Computed values

rhombohedral barium metatitanate, Rb-on-Ba substitution (RbBa), 1/9 substitution / r2SCAN meta-GGA / largest on-site spin moment 0.044 μ_B
hexagonal BaFeO3 / sX-LDA / largest on-site spin moment 4.539 μ_B
Ag2MnI4 [P-42m], Cu substituting for Mn, 1 in 4 / HSE06+D3(BJ) / largest on-site spin moment 4.478 μ_B
Cs2LiPO4 [Cmc2_1], neutral interstitial H (H_i), supercell of 32 atoms / DFT (PBEsol) (remark: doubtful: the cell's symmetry or starting geometry may have kept it from a lower structure) / largest on-site spin moment 0.055 μ_B
nickel molybdenum oxide (Ni2Mo3O8) [P6_3mc] / AM05 / largest on-site spin moment 1.484 μ_B; vs expt.: ordered moment = 1.1 μB (hexagonal, polar honeycomb M2Mo3O8 type, single crystal, for Ni, 2 K, single-crystal neutron diffraction)
CuAsF5 [C2/c], nanosheet, 2-layer / HLE16 (remark: not the ground state) / largest on-site spin moment 0.000 μ_B
cubic double perovskite strontium aluminum tantalate, Zn-on-Al substitution (ZnAl), 1/4 substitution / DFT (PBEsol) / largest on-site spin moment 0.171 μ_B
Ca2CuFeO3Se [P4/nmm], (100) surface, 7.6 Å film / HSE06 hybrid DFT / largest on-site spin moment 4.009 μ_B
magnesium vanadium oxide (MgVO3) [Cmcm], (110) surface plane, d_slab = 9.3 Å / PBEsol+SOC / largest on-site spin moment 0.980 μ_B / magnitude of the largest atomic orbital magnetic moment 0.018 μ_B
delafossite PdCoO2 [R-3m], Re-on-Co substitution (ReCo), 1/7 substitution / r2SCAN meta-GGA (remark: doubtful) / largest on-site spin moment 1.564 μ_B
Ge2Si [P31m], Mn-on-Si substitution (MnSi), 1/12 substitution / DFT (PBEsol) / largest on-site spin moment 2.972 μ_B
MgAg2MnO4 [P2/m] / revTPSS / largest on-site spin moment 2.803 μ_B